At the r2SCAN+D3 level, orthorhombic-I ZrO2 shows a scattering efficiency of the strongest Raman line above 50 cm⁻¹ of 124.9 10⁻⁹ per cm and steradian, a scattering efficiency of all the Raman lines above 50 cm⁻¹, longitudinal ones aside of 929.2 10⁻⁹ per cm and steradian, a share of the strongest Raman line in the spectrum's area of 13 % and a highest vibration at Γ, without the longitudinal shift of 793 cm⁻¹. In the lab, ZrO2 (monoclinic, P21/c) shows a highest zone-centre phonon of 753 cm⁻¹ (powder, Raman spectroscopy).
At the r²SCAN level, BaLa2O4 (space group Pnma) shows a scattering efficiency of the strongest Raman line above 50 cm⁻¹ of 60.9 10⁻⁹ per cm and steradian, a scattering efficiency of all the Raman lines above 50 cm⁻¹, longitudinal ones aside of 537.6 10⁻⁹ per cm and steradian, a share of the strongest Raman line in the spectrum's area of 11 % and a highest vibration at Γ, without the longitudinal shift of 538 cm⁻¹.
According to r²SCAN, BeCdSi2P4 (space group I-4) has a scattering efficiency of the strongest Raman line above 50 cm⁻¹ of 1261.7 10⁻⁹ per cm and steradian, a scattering efficiency of all the Raman lines above 50 cm⁻¹, longitudinal ones aside of 4177.4 10⁻⁹ per cm and steradian and a share of the strongest Raman line in the spectrum's area of 30 %.